formula, space group, system, theory, remark, result, expt.
FeIr2Ni4Ge, "P4/mmm, No. 123", under biaxial strain of -1% in the (100) plane, DFT-PBE, -, lattice constant c 3.724 Å; density 12.66 g/cm³; mean distance to the nearest neighbour 2.516 Å; shortest distance from Fe to its first shell of neighbours 2.543 Å; longest distance from Fe to its first shell of neighbours 2.589 Å; strain normal to the (100) plane 0.786 %, -
ZrSiC2, "P6_3mc, No. 186", -, DFT-PBE, doubtful, lattice constant c 11.30 Å, -
RbAu3Se2, "P-3m1, No. 164", -, DFT-PBEsol, doubtful, lattice constant c 5.337 Å, "c = 5.224 Å (single crystal, single-crystal diffraction)"
GaAlP2, "P-4m2, No. 115", under biaxial strain of -2.4% in the (100) plane, DFT-PBEsol, -, lattice constant c 5.319 Å; density 3.354 g/cm³; mean distance to the nearest neighbour 2.326 Å; shortest distance from Ga to its first shell of neighbours 2.325 Å; longest distance from Ga to its first shell of neighbours 2.349 Å; strain normal to the (100) plane 1.609 %, -
PbTiCl6, "R3, No. 146", under biaxial strain of +2% in the (0001) plane, rev-vdW-DF2, doubtful, lattice constant c 16.31 Å; strain normal to the (0001) plane -1.135 %, -
BaCaVO4, "I4mm, No. 107", under biaxial strain of -3% in the (100) plane, DFT-PBEsol, -, lattice constant c 12.32 Å; density 5.456 g/cm³; mean distance to the nearest neighbour 2.057 Å; shortest distance from Ca to its first shell of neighbours 2.423 Å; longest distance from Ca to its first shell of neighbours 2.695 Å; strain normal to the (100) plane 2.554 %, -
Li4NH, "I4_1/a, No. 88", under biaxial strain of +1% in the (100) plane, DFT-PBEsol, -, lattice constant c 9.910 Å; density 1.244 g/cm³; mean distance to the nearest neighbour 1.932 Å; shortest distance from Li to its first shell of neighbours 1.913 Å; longest distance from Li to its first shell of neighbours 2.177 Å; strain normal to the (100) plane -1.333 %, "unstrained Li4NH (tetragonal low-temperature phase, I41/a): a = 4.886, c = 9.918 Å (298 K, powder XRD)"
LaIn6, P4/nbm, +3% uniaxial strain along [100], DFT-PBEsol, -, lattice constant c 8.487 Å; density 7.302 g/cm³; mean distance to the nearest neighbour 2.927 Å; shortest distance from In to its first shell of neighbours 2.746 Å; longest distance from In to its first shell of neighbours 3.543 Å; mean transverse strain -0.589 %, -